Calculations on Pb_Bi in sillenite-type Bi12SiO20 with the study of a defect (r2SCAN, against HSE06's band edges) yield a dopant's formation energy in mid-gap of 0.21 eV.
With HSE06, we obtain for orthorhombic AgYBaSe3 (Cmcm, orthorhombic) a volume of 27.2 Å³/atom. In the lab, AgYBaSe3 (Cmcm) shows a volume of 26.36 Å³/atom (diffraction).
Calculations on Ni3Cu (Pm-3m) with r2SCAN, at 300 K with vibrations yield a volume at 300 K with vibrations by r2SCAN of 10.83 Å³ per atom.
Calculations on Mg7CdIn8Se16S4 (P3m1) with HSE06+D3 yield a calculated band gap with spin-orbit coupling of 1.55 eV, a density of 4.99 g/cm³ and an energy above competing phases of 49 meV/atom.
Calculations on Ho4Te3S4 (C2/m) with r2SCAN+rVV10 yield a shear modulus of 29 GPa and a Young's modulus of 75 GPa.
Calculations on orthorhombic Sn3Sr4O10 (Pbca, orthorhombic) with r2SCAN (remark: no self-trapped carrier was found) yield an electron self-trapping energy of 0.00 eV.
Calculations on the Cr23C6-type Al3Co20B6(111) surface with RPBE yield an adsorption energy of H by RPBE of -0.40 eV, an adsorption energy of CH3 by RPBE of 0.65 eV and an adsorption energy of H less that of CH3 by RPBE of -1.05 eV.
With r2SCAN, we obtain for orthorhombic CuPt2 (Pnma, orthorhombic) a bulk modulus of 234 GPa.
With an independent-particle absorption spectrum (r2SCAN, shifted to G0W0's gap), we obtain for orthorhombic SnHfO4 (Cmmm, orthorhombic) (gap: G0W0, wavelength: 589, thickness: 500) a calculated height of the onset of absorption above the band gap of 0.64 eV, a refractive index at 589 nm of 1.96 and a birefringence at 589 nm of 0.103.
Calculations on orthorhombic CuBi2CsS4 (Cmc2_1, orthorhombic) with r2SCAN+rVV10 yield a volume of 25.9 Å³/atom. In the lab, it shows a volume of 26.35 Å³/atom (diffraction).
Calculations on orthorhombic GeSi2Se6 (Fdd2, orthorhombic) with r2SCAN+rVV10, with faces that a learned potential relaxed and DFT didn't yield a formation energy of a 5 nm particle, from slabs that a learned potential relaxed and DFT didn't of -0.336 eV per atom.
Calculations on GdSbI6 (C2) with r2SCAN+rVV10 yield a volume of 42.5 Å³/atom.
With r2SCAN, we obtain for orthorhombic MnTi3 (Immm, orthorhombic) a net moment of 0.00 μB/atom.
Calculations on NaCdAsO4 (Pnma) with r2SCAN yield a volume of 13.7 Å³/atom. As measured, it has a volume of 13.66 Å³/atom (293 K, diffraction).
With r2SCAN+rVV10, we obtain for hexagonal Al2BaO4 (P6_322, hexagonal) a shear modulus of 43 GPa and a Young's modulus of 113 GPa.
Calculations on neutral V_Cu in tetragonal GaCuOS (P4/nmm, tetragonal) (Cu-rich) with r2SCAN yield a defect formation energy of -0.37 eV.
With r2SCAN, we obtain for Al36(CN)N35 (Cm) a volume of 10.4 Å³/atom.
With r2SCAN, we obtain for orthorhombic Nb4As3 (Cmcm, orthorhombic) a density of 8.08 g/cm³, an energy above competing phases of 24 meV/atom, a cohesive energy of 5.61 eV/atom and a states at Fermi level of 0.50 per eV per atom.
Calculations on tetragonal Ga2MgTe4 (I-4, tetragonal) with the study of doping limits (r2SCAN, against HSE06's band edges) yield a n-type doping limit below the conduction-band bottom of 0.68 eV and a p-type doping limit above the valence-band top of 0.67 eV.
Calculations on the trigonal InRu3V2(10-11) surface (P-3m1, trigonal) with r2SCAN yield a surface energy of 1.98 J/m2.
With r2SCAN, we obtain for monoclinic Zn2La4N (C2/m, monoclinic) a calculated band gap of 0.00 eV.
With r2SCAN+rVV10, we obtain for tetragonal GaMg2CuS4 (I-42m, tetragonal) a volume of 20.4 Å³/atom.
Calculations on the monoclinic ScBaF5(131) surface (C2/c, monoclinic) with r2SCAN yield a surface energy of 0.42 J/m2.
With r2SCAN, we obtain for B_i in monoclinic Zr5HfC6 (C2/m, monoclinic) a binding energy of one added B atom of -2.45 eV, a volume that one added B atom takes up of 7.4 Å³ and a change of the cell's net moment with one B atom added of 0.00 μB.
Calculations on the (113) surface of BaMg4Si3 (P4/mmm) with PBEsol yield a surface energy of 0.89 J/m2.
Calculations on hexagonal Zr3Hf (P6_3/mmc, hexagonal) with RPBE (remark: −0.63 eV and −0.84 eV on other faces) yield an adsorption energy of H by RPBE of -0.95 eV.
With r2SCAN, we obtain for N_i in tetragonal Hf3Si (P4_2/n, tetragonal) a binding energy of one added N atom of 2.55 eV, a volume that one added N atom takes up of 5.1 Å³ and a change of the cell's net moment with one N atom added of 0.00 μB.
Calculations on the orthorhombic AlOF(100) surface (Pnma, orthorhombic) with r2SCAN yield an ionization energy of 7.90 eV.
With r2SCAN, we obtain for the (01-11) surface of Ba6Ru3O14 (P3) an adsorption energy of whole H2 in r2SCAN of -0.11 eV.
Calculations on the orthorhombic PdY3(021) surface (Pnma, orthorhombic) with r2SCAN yield a work function of 3.23 eV.
With r2SCAN (on a learned potential's structures, which DFT didn't relax again where its forces were small, with any size correction from that potential's own relaxations), we obtain for tetragonal Ir2Mn (I4_1/amd, tetragonal) (ion: Ir, by: vacancy, directions: 1) a migration barrier for Ir by vacancies along the easiest path of 2.07 eV.
With r2SCAN, we obtain for rhombohedral Pt6LaB2 (R-3m, rhombohedral) an energy of formation of -0.73 eV/atom.